{"compound": "C13H9BrN2O2Te", "space_group": "P21/c, No. 14", "method": "DFT (LDA)", "calculated smallest direct gap [eV]": 1.322}
{"compound": "beta-chromic phosphate", "system": "spins alternating (010) planes", "measured": "CrPO4 (Cmcm): ordered moment 2.55 μB (for Cr, give or take 0.1, at 5 K, by neutron diffraction, on a powder)", "method": "WC", "largest spin moment on one atom [μB]": 2.334}
{"compound": "PdPt4", "space_group": "C2/m, No. 12", "system": "at 8 GPa", "method": "DFT-r2SCAN", "volume [Å³/atom]": 14.8}
{"compound": "GdFeGe2", "space_group": "Cmcm, No. 63", "method": "DFT-HSE06", "remark": "doubtful: it relaxed to a cell whose proportions differ from the given one's by over 8%", "density of states within about 0.2 eV of the Fermi level [states/eV per atom]": 0.172, "spin polarisation near the Fermi level [%]": 7.62, "largest spin moment on one atom [μB]": 7.161}
{"compound": "ordered Mg2Zn0.5Hg0.5As2", "space_group": "P3m1, No. 156", "system": "-4.5% uniaxial strain along [0001]", "method": "TPSS", "onset of strong absorption (10 per μm) [eV]": 1.381, "reflectance at 589 nm [%]": 43.14, "refractive index at 589 nm": 4.397, "extinction coefficient at 589 nm": 1.343, "refractive index at 193 nm": 0.918, "extinction coefficient at 193 nm": 2.425}
{"compound": "Ta3N5", "space_group": "Cmcm", "system": "+1% biaxial strain in the (100) plane, other dimensions held", "method": "CHGNet 0.3.0 (machine-learned potential)", "energy relative to the unstrained cell [meV/atom]": 3.114, "mean in-plane stress, positive in tension [GPa]": 3.741}
{"compound": "Ag3LaGa2O6", "space_group": "C2/m", "system": "+2% uniaxial strain along [100], other dimensions held", "method": "DFT-PBEsol", "remark": "doubtful", "hole mass (harmonic mean over directions) [m_e]": 1.457}
{"compound": "AuPd2NiSn2", "space_group": "P3m1", "method": "DFT-PBEsol", "volume [Å³/atom]": 16.2}
{"compound": "hcp molybdenum", "method": "HSE03", "density of states within about 0.2 eV of the Fermi level [states/eV per atom]": 0.929, "mean Fermi velocity [10⁵ m/s]": 6.507}
{"compound": "Eu4MgIn3", "space_group": "R-3m", "method": "DFT-HSE06", "calculated band gap [eV]": 0.00}
{"compound": "ZrFeRhIn", "space_group": "F-43m, No. 216", "method": "DFT-HSE06", "remark": "doubtful: it includes the strain energy of another functional's geometry", "formation energy [eV/atom]": -0.36}
{"compound": "calcium gallium sulfide (CaGa2S4)", "space_group": "I422, No. 97", "measured": "CaGa2S4 (orthorhombic, Fddd): band gap 4.2 eV", "method": "evGW0@r²SCAN", "calculated band gap [eV]": 4.66}
{"compound": "Ge3SSe5", "space_group": "P31m", "method": "r²SCAN+D3(BJ)", "volume [Å³/atom]": 22.3}
{"compound": "ordered In0.5Ga0.5S0.5Te0.5", "space_group": "Ima2, No. 46", "system": "at 4.5 GPa", "method": "LAK", "volume [Å³/atom]": 26.3}
{"compound": "oxygen (O)", "space_group": "C2/m, No. 12", "system": "at 4.5 GPa", "method": "rev-vdW-DF2", "remark": "doubtful", "hole mass (harmonic mean over directions) [m_e]": 1.190}
{"compound": "Sc3Ni2Zn", "space_group": "P4/mmm, No. 123", "method": "PET-OMat-S (machine-learned potential)", "shear modulus (Hill average) [GPa]": 40.31, "Young's modulus (Hill average) [GPa]": 105.4, "elastic constant C11 [GPa]": 137.9, "elastic constant C12 [GPa]": 70.74, "elastic constant C13 [GPa]": 71.78, "elastic constant C33 [GPa]": 120.2}
{"compound": "wolframite-type nickel(II) molybdate", "space_group": "P2/c, No. 13", "system": "+1.6% uniaxial strain along [010]", "method": "PBEsol+DMFT", "largest lasting moment of a d shell in the paramagnet [μB]": 1.841, "largest instantaneous moment of a d shell [μB]": 1.890}
{"compound": "Ti2IrCo", "space_group": "R-3m, No. 166", "method": "DFT-PBEsol", "net magnetic moment [μB/atom]": 0.00}
{"compound": "Ti2AuAl", "space_group": "I4/mmm, No. 139", "method": "DFT-r2SCAN", "density [g/cm³]": 8.213, "mean distance to the nearest neighbour [Å]": 2.783, "lattice constant a [Å]": 3.935, "lattice constant c [Å]": 8.347, "mean distance from the Ti site to its 12 nearest neighbours [Å]": 2.840}
{"compound": "Sr2CaBr6", "space_group": "C2/m, No. 12", "system": "-0.75% uniaxial strain along [001]", "method": "HSE06+D3", "calculated band gap [eV]": 5.45}
{"compound": "Ce2Pt4ZnPb3", "space_group": "P-4m2", "method": "DFT-PBEsol", "net magnetic moment [μB/atom]": 0.14}
{"compound": "L12 TiPd3", "system": "-2.4% uniaxial strain along [111]", "measured": "unstrained TiPd3 (Pm-3m): a = 3.82 Å (diffraction)", "method": "DFT-r2SCAN", "lattice constant a [Å]": 3.884, "density [g/cm³]": 10.41, "mean distance to the nearest neighbour [Å]": 2.718, "shortest distance from Ti to its first shell of neighbours [Å]": 2.718, "longest distance from Ti to its first shell of neighbours [Å]": 2.774, "mean transverse strain [%]": 0.659}
{"compound": "Hf6CuTe2", "space_group": "P-62m, No. 189", "method": "DFT-PBEsol", "density of states within about 0.2 eV of the Fermi level [states/eV per atom]": 0.461}
{"compound": "lithium metatantalate (LiTaO3)", "space_group": "Cmcm, No. 63", "measured": "LiTaO3 (R3c): static permittivity 45 (single crystal)", "method": "DFT-PBEsol", "static dielectric constant": 8.4}